Calculated properties

an optimally tuned hybrid (PBE-based, with a spin-orbit correction) run on spinel MgSc2Se4 [#227] finished: theoretical excess of the least direct gap over the band gap, by the optimally tuned hybrid = 0.00 eV
r2SCAN+rVV10 run on TlCu4Se3 [P4/mmm] finished: volume = 19 Å³ per atom
r2SCAN run on AgBa2ScO4 [#123] finished: formation energy = -2.7 eV per atom
HSE06 run on IrSi3As3 [#8] finished: theoretical least direct gap = 2.06 eV [experiment: smallest direct gap = 1.55 eV (powder, diffuse reflectance)]
HSE06 run on K2BeSnTe4 [#121] finished: theoretical least direct gap = 1.72 eV
r2SCAN run on Ti3IrH3 [#223] finished: volume = 10 Å³ per atom
HSE06 run on Cd2Mn3O8 [C2/m] finished: theoretical band gap = 3.1 eV
PBE run on orthorhombic perovskite NaMgH3 finished: net magnetic moment = 0.0 μB per atom
r2SCAN run on BaNiP2 [#63] finished: theoretical band gap = 0.3 eV
PBE run on LaMgB8 [#47] finished: volume = 10 Å³ per atom
r2SCAN+U run on KNiFeF6 [P312] finished: theoretical band gap = 3.5 eV
r2SCAN run on Ga3AsS3 [#8] finished: density = 4.00 g/cm³, energy above competing phases = 22 meV/atom, cohesive energy = 3.58 eV/atom
r2SCAN run on YGa2 [P6/mmm] finished: bulk modulus = 82 GPa
r2SCAN run on HgNiF6 [#148] finished: electron self-trapping energy = 0.60 eV, depth of the self-trapped electron's level = 1.31 eV
r2SCAN run on KCu3O2(AsO4)2 [#12] finished: theoretical least direct gap = 0.42 eV
r2SCAN+rVV10 run on NaAgIn2Te4 [#82] finished: volume = 35 Å³ per atom